First-principles data

compound  symmetry  case  theory  remark  result  experiment
B2Pt3  No. 167  -  DFT (r2SCAN)  -  lattice constant a 5.912 Å; lattice constant c 12.17 Å  -
BiFeO6SrTi  No. 146  F on the O site (next to 1 Fe and 1 Ti), site fraction 1/24  DFT (r2SCAN)  not the ground state  lattice constant a 5.611 Å; lattice constant c 13.72 Å; mean distance from the doped site to its 2 nearest neighbours 2.142 Å; change in volume per atom 0.765 %  -
CoCuMoNi4W  No. 107  -  DFT (PBEsol)  -  net magnetic moment 0.29 μB per atom  -
Hf2Ta2V3C7  R3m  N substituting for C (site 5 of 7), 14.3% N  DFT (r2SCAN)  -  lattice constant a 3.109 Å; lattice constant c 52.68 Å; mean distance from the doped site to its 6 nearest neighbours 2.216 Å; change in volume per atom -0.503 %  -
ZnAlPS  R3m  (11-20) surface, 9.6 Å film  DFT (PBEsol)  -  surface energy 0.75 J/m²  -
wurtzite magnesium telluride  No. 186  Y on the Mg site, site fraction 1/24  PBEsol+SOC  doubtful: the moment doesn't fit the electron count, so bands are partly filled on this k-mesh  net spin moment of the cell 0.751 μB; largest spin moment on one atom 0.338 μB; largest orbital moment on one atom, in size 0.050 μB  -
germanium monoxide  No. 31  2D sheet, 4-layer-thick film  rVV10  -  ionization potential 5.06 eV  -
CdZn3S4  Cm  neutral S vacancy (site 1 of 4), 32-atom cell  DD-PBE0  -  calculated widest gap near the Fermi level 2.396 eV; calculated gap between filled and empty levels 2.396 eV  Cd0.25Zn0.75S (alloy, P63mc): band gap 3.2 eV (film, optical absorption)
Be2LiNaP2  No. 164  (11-20) slab, 3.6 Å thin film  MS1  -  ionization potential 4.27 eV  -
RbNaSe  P4/nmm  (100) surface, 4.8 Å film  PBEsol+D3(BJ)  doubtful: it includes the strain energy of another functional's geometry  surface energy 0.43 J/m²  -
AsMgPSn  No. 24  Bi on the Sn site, site fraction 1/8  DFT (r2SCAN)  -  lattice constant a 5.965 Å; lattice constant b 6.043 Å; lattice constant c 11.81 Å; mean distance from the doped site to its 4 nearest neighbours 2.744 Å; change in volume per atom 1.245 %  -
δ-Al3Pd2  No. 164  Ag on the Pd site, site fraction 1/18  DFT (r2SCAN)  -  lattice constant a 4.229 Å; lattice constant c 5.162 Å; mean distance from the doped site to its 11 nearest neighbours 2.739 Å; change in volume per atom 0.541 %  -